nickel aluminum oxide in Fd3̄m, no. 227, iron-for-nickel substitution (Fe_Ni), 1 in 4 | PBEsol | net spin magnetic moment per cell: 10 Bohr magnetons | highest spin moment of any atom: 3.402 Bohr magnetons
Ca2Cu in Pnma, (010) surface, 6.2 Å film | r²SCAN | electronic DOS in a window of about ±0.2 eV centered on the Fermi energy: 0.587 states/eV per atom
D03 Fe₃Ni | PBEsol | electronic DOS in a window of about ±0.4 eV centered on the Fermi energy: 1.025 states/eV per atom | spin polarization near E_F: -51.17 % | highest spin moment of any atom: 2.704 Bohr magnetons
(001) Te₄Ti₅ surface in I4/m, no. 87, 3.7 Å film | PBE | average nearest-neighbor distance: 2.626 Å | slab thickness between the outermost nuclei: 3.111 Å | smallest interatomic separation: 2.551 Å
MgCd3Te4 in R3m, (11-20) surface, 6.9 Å film | PBEsol | EA: 3.6 eV
AsGePZn in R3m, no. 160, aluminum-for-zinc substitution (Al_Zn), 1 in 7 | PBE | cell length a: 4.013 Å | lattice parameter c: 19.27 Å | average of the 4 shortest interatomic distances from the doping site: 2.428 Å | ΔV_atom/V_atom: 0.523 %
ordered CsBr₀.₅Cl₀.₅ in P4/mmm, no. 123 | PBE | CBM effective mass: 0.32 m_0
InGa2Al2P5 in Imm2 | PET-OMAD-S (machine-learned potential) | average volume per atom: 21 Å³ per atom
N₃PTa₂Ti₂ in I4/mmm, no. 139 | LDA | density ρ: 9.988 g/cm3 | average nearest-neighbor distance: 2.172 Å | cell length a: 4.437 Å | lattice parameter c: 8.961 Å | average distance between N and its 6 nearest neighbours: 2.212 Å | average distance between P and its 6 nearest neighbours: 2.275 Å
Mg2ZnO3 in C2/m, (001) surface, 5.7 Å film | PET-OMAD-S (machine-learned potential) | surface formation energy: 1.4 J m-2
CuZn, slab model of the (110) surface, about 8 Å thick, with Ag for the outermost Cu | LDA | electronic DOS in a window of about ±0.2 eV centered on the Fermi energy: 0.371 states/eV per atom
(101̄0) zirconium mononitride surface in P6₃/mmc, no. 194, 8.3 Å film | r²SCAN | electron work function: 3.6 eV [expt.: ZrN (Fm-3m): work function = 3.9 eV]
CrNaSe₂ in R3̄m, no. 166 | B3LYP | calculated largest gap near E_F: 1.986 eV | calculated HOMO-LUMO gap: 1.986 eV | highest spin moment of any atom: 2.939 Bohr magnetons [expt.: ordered moment = 2.36 μB (for Cr, powder neutron diffraction)]
antimony tritelluride in Pnma, no. 62, 2D sheet, 3 layers | r²SCAN+rVV10 | EA: 4.3 eV
manganese phosphorus trisulfide in C2/m, no. 12 | PBE (remark: not the ground state) | highest spin moment of any atom: 4.157 Bohr magnetons [expt.: ordered moment = 4.43 μB (for Mn, by neutron diffraction)]
(112̄0) ordered InP₀.₅As₀.₅ surface in P3m1, no. 156, 8.6 Å film | HSE03 | IP: 5.5 eV